DFT results

Compound	Symmetry	System	measured	Functional	Remark	Result
Cs2CuAuCl2Br4	I4/mmm	-	-	r2SCAN+D3(BJ)+SOC	-	hole eff. mass (directional harmonic avg.) 0.284 m_e
WPt9In2	P4/mmm, no. 123	-	-	LDA	-	density of electronic states g(E) within roughly 0.4 eV on either side of the Fermi level 0.532 states/eV per atom
HfS2Br2	-	sheet	-	sX-LDA	-	ionization potential 6.75 eV
Co5Cu	Pmn2_1, no. 31	-	-	PBEsol	-	E_form 0.07 eV per atom
FeCo2Pt	-	(100) film, about 7 Å thick, with Mn for the outermost Fe	-	r²SCAN	-	net magnetic moment μ 1.93 μB/atom
NaCl-type CeO	-	neutral vacancy on the Ce sublattice (V_Ce), 32-atom cell	-	r2SCAN+D3(BJ)+SOC	-	density of electronic states g(E) within roughly 0.4 eV on either side of the Fermi level 1.868 states/eV per atom
orthorhombic CuGeO3	Pmma	P substituting for Ge, 1 in 6	undoped CuGeO3 (orthorhombic chain germanate, Pmma): band gap 3.5 eV (optical absorption)	r2SCAN+rVV10	not the ground state	theoretical largest energy gap near the Fermi level 0.890 eV; theoretical E_gap (HOMO-LUMO) 0.000 eV
BaCa4Te2Se3	Cm, no. 8	-	-	HSE06	-	volume 30.8 A^3/atom
Ta3Nb2Te4	Cm	-	-	MS1	doubtful: it includes the strain energy of another functional's geometry	E_form -0.26 eV per atom
Zr2TaS6	-	neutral Zr vacancy in a sheet, 27-atom cell	-	r2SCAN+SOC	doubtful	density of electronic states g(E) within roughly 0.4 eV on either side of the Fermi level 0.369 states/eV per atom
Fe4Co6NiPd5	P-1, no. 2	-	-	PBEsol	-	density of electronic states g(E) within roughly 0.4 eV on either side of the Fermi level 1.090 states/eV per atom; spin polarisation near the Fermi level -61.20 %; maximum local spin moment 2.704 μB
Au3Ag3Al2	P-62m	-	-	PBEsol	-	density of electronic states g(E) within roughly 0.2 eV on either side of the Fermi level 0.243 states/eV per atom
CdGaAsS	R3m, no. 160	-	-	AFQMC	-	atomisation energy per atom 3.130 eV per atom
HfRu2Ge	Fm-3m, no. 225	(110) face, 6.6 Å film	-	r2SCAN+SOC	doubtful	density of electronic states g(E) within roughly 0.2 eV on either side of the Fermi level 0.674 states/eV per atom
Cs2HgF5	P4/mmm, no. 123	neutral vacancy on the F sublattice (V_F) (5-fold site), 32-atom cell	-	LDA	-	density of electronic states g(E) within roughly 0.4 eV on either side of the Fermi level 0.387 states/eV per atom
V5Mo	Cmmm, no. 65	-	-	r²SCAN	-	volume 13.6 A^3/atom
Cs2CaCdI6	-	(10-10) film, about 7 Å thick	-	r²SCAN	-	conduction band minimum below the vacuum level 2.61 eV
cubic KTaO3	-	neutral H interstitial (H_i), 40-atom cell, from the pure elements	-	PBEsol	doubtful	defect formation energy 0.98 eV
Mg3Sc4Cu	P4/mmm	neutral Mg vacancy (12-fold site), 32-atom cell, from the pure elements	-	PET-OMAD-S (machine-learned potential)	-	defect formation energy 1.52 eV
BaSrTl2I6	R3, no. 146	neutral vacancy on the I sublattice (V_I) (site 1 of 2), 30-atom cell	-	PBEsol	-	total spin magnetic moment of the cell 1 μB; maximum local spin moment 0.151 μB
TiMoS4	P-6m2, no. 187	Ti-site Sb (Sb_Ti), 1 in 4	-	rev-vdW-DF2	-	density of electronic states g(E) within roughly 0.4 eV on either side of the Fermi level 0.265 states/eV per atom
HfZrAsP	P-6m2, no. 187	neutral Hf on the Zr site (Hf_Zr), 32-atom cell	-	PBEsol	-	density of electronic states g(E) within roughly 0.4 eV on either side of the Fermi level 0.267 states/eV per atom
TiTaSb	I4/mmm, no. 139	(001) face, 21.4 Å film	-	r2SCAN+SOC	-	density of electronic states g(E) within roughly 0.2 eV on either side of the Fermi level 0.700 states/eV per atom
Ca4H3F5	P-43m, no. 215	-	-	r2SCAN0	doubtful: it includes the strain energy of another functional's geometry	formation energy referenced to the Fm-3m phases of CaF2 and CaH2 8.476 meV per atom
Au2ZnSiSe4	Pmn21	-	-	PBEsol	-	me* 0.24 m_e
In3Se2S2	R3m, no. 160	neutral vacancy on the In sublattice (V_In) (site 2 of 4), 28-atom cell, from the pure elements	-	LDA	doubtful: it includes the strain energy of another functional's geometry	defect formation energy 1.17 eV
NaLiMnBr4	I-4	-	-	HSE06	-	me* 0.40 m_e
AgF	P6_3/mmc, no. 194	-	AgF (Fm-3m): smallest direct gap 4.63 eV (single crystal, direct transition at zone centre)	r2SCAN+SOC	-	theoretical Eg^dir 0.583 eV
CdGaNO	Pca21	(110) surface, 8.9 Å film	-	HISS	doubtful: it includes the strain energy of another functional's geometry	surface energy per unit area 1.60 J/m^2
Co2Ag	P-3m1, no. 164	(10-10) face, 9.1 Å film	-	HSE06	doubtful: the cells may be in different spin or electronic states, so their differences needn't come from the stated change	density of electronic states g(E) within roughly 0.2 eV on either side of the Fermi level 0.326 states/eV per atom; spin polarisation near the Fermi level -24.07 %; maximum local spin moment 2.148 μB
Rb2CN2	C2/m, no. 12	neutral Rb self-interstitial (Rb_i), 35-atom cell, from the pure elements	-	SOGGA11	doubtful: it includes the strain energy of another functional's geometry	defect formation energy 6.12 eV
BaPdAg2	R-3m, no. 166	-	-	PBEsol	-	elastic-constant Debye temperature TD 177.9 K